First-principles data

Compound & Space group & Case & Functional & Remark & Result & measured \\
\hline
VSnSe4 & - & sheet & PBEsol & - & mean density of states in a window of roughly ±0.2 eV centred on E$_F$ 0.438 states/eV per atom & - \\
rock salt YSe & No. 225 & pressure: 3 GPa & PBEsol & - & mean density of states in a window of roughly ±0.2 eV centred on E$_F$ 0.474 states/eV per atom; average Fermi velocity 8.801 10⁵ m/s; T$_m$ 2684 K & YSe (Fm-3m) at ambient pressure: melting point 2390 K (polycrystal, visual polythermal analysis) \\
NiAs-type NiSe & - & pressure: 3 GPa & WC & - & mean density of states in a window of roughly ±0.2 eV centred on E$_F$ 0.647 states/eV per atom; average Fermi velocity 4.246 10⁵ m/s & - \\
CaN$_2$ & No. 139 & - & rev-vdW-DF2 & - & mean density of states in a window of roughly ±0.2 eV centred on E$_F$ 0.455 states/eV per atom; average Fermi velocity 5.372 10⁵ m/s & - \\
Pb2Si3C3Sn2 & R3m & - & LDA & - & mean density of states in a window of roughly ±0.2 eV centred on E$_F$ 0.289 states/eV per atom & - \\
SrScB$_4$C$_4$ & No. 83 & - & PBEsol & - & mean density of states in a window of roughly ±0.2 eV centred on E$_F$ 0.123 states/eV per atom & - \\
LiLaZnAs2 & Pmmm & at 5 GPa & AM05 & doubtful & mean density of states in a window of roughly ±0.2 eV centred on E$_F$ 0.293 states/eV per atom & - \\
cubic LaFeO$_3$ & No. 221 & pressure: 6 GPa & WC & - & mean density of states in a window of roughly ±0.2 eV centred on E$_F$ 0.489 states/eV per atom; spin polarisation in the vicinity of the Fermi level -64.32 % & - \\
Sn$_3$Ge$_2$Si & No. 8 & - & r2SCAN & - & mean density of states in a window of roughly ±0.2 eV centred on E$_F$ 0.034 states/eV per atom & - \\
NbReS$_4$ & No. 187 & - & LDA & - & mean density of states in a window of roughly ±0.2 eV centred on E$_F$ 0.727 states/eV per atom & - \\
hexagonal VB$_2$ & - & uniaxial [1$\bar{1}$00] strain of +0.8% & WC & - & mean density of states in a window of roughly ±0.2 eV centred on E$_F$ 0.411 states/eV per atom; average Fermi velocity 4.833 10⁵ m/s & - \\
TiTaMo$_4$ & No. 10 & -1.5% (001) biaxial strain & r2SCAN & - & mean density of states in a window of roughly ±0.2 eV centred on E$_F$ 0.794 states/eV per atom; elastic strain energy 7.571 meV per atom; mean in-plane stress σ$_∥$ (positive = tensile) -4.824 GPa & - \\
In2BAs3 & P3m1 & -0.5% uniaxial strain along [0001] & PBE & - & mean density of states in a window of roughly ±0.2 eV centred on E$_F$ 0.066 states/eV per atom & - \\
Ga$_4$As & No. 215 & lattice parameters set to Ga$_4$P values & rev-vdW-DF2 & - & mean density of states in a window of roughly ±0.2 eV centred on E$_F$ 0.365 states/eV per atom & - \\
CuZnS$_2$ & No. 26 & uniaxial [100] strain of -2.25% & PBE & - & mean density of states in a window of roughly ±0.2 eV centred on E$_F$ 0.633 states/eV per atom; elastic strain energy 1.940 meV per atom; uniaxial stress (tension positive) -1.468 GPa & - \\
MnFeCoNi & No. 25 & - & WC & - & mean density of states in a window of roughly ±0.2 eV centred on E$_F$ 1.188 states/eV per atom; average Fermi velocity 2.298 10⁵ m/s; spin polarisation in the vicinity of the Fermi level 30.53 %; maximum local spin moment 2.072 μ_B & - \\